Within optB88-vdW, Zr₂VRu₃Si₃ [Amm2, orthorhombic] is found to have a density of states within about 0.2 eV of the Fermi level of 0.641 states/eV per atom, a spin polarisation near the Fermi level of 9.79 % and a largest spin moment on one atom of 0.744 μB.
Within PET-OMAD-S (machine-learned potential), pyrite-type PtP2 [Pa-3] is found to have a volume of 15.4 Å³ per atom. When it is measured, the volume is 15.40 Å³/atom (diffraction).
Within GFN1-xTB (tight binding), SnGe9 [Imm2] (at 4 GPa) is found to have a volume of 23.7 Å³ per atom.
Within MS2, CrB-type CuZr (remark: doubtful: it includes the strain energy of another functional's geometry) is found to have a formation energy of -0.16 eV per atom.
W3SnS4Te4 [P3m1] was studied in SevenNet-0 (machine-learned potential) (remark: doubtful: it includes the strain energy of another functional's geometry), where its formation energy equals -0.33 eV per atom.
Within LAK, Sr₃AlAs₃ [Cmce, orthorhombic] is found to have a hole mass (harmonic mean over directions) of 0.588 m_e.
Within r²SCAN+D3(BJ), InGaPAs [Cm] is found to have a formation energy of -0.37 eV per atom.
Within SevenNet-0 (machine-learned potential), V₂RuCoSi₂ [R3̄m, rhombohedral] is found to have a bulk modulus of 178 GPa.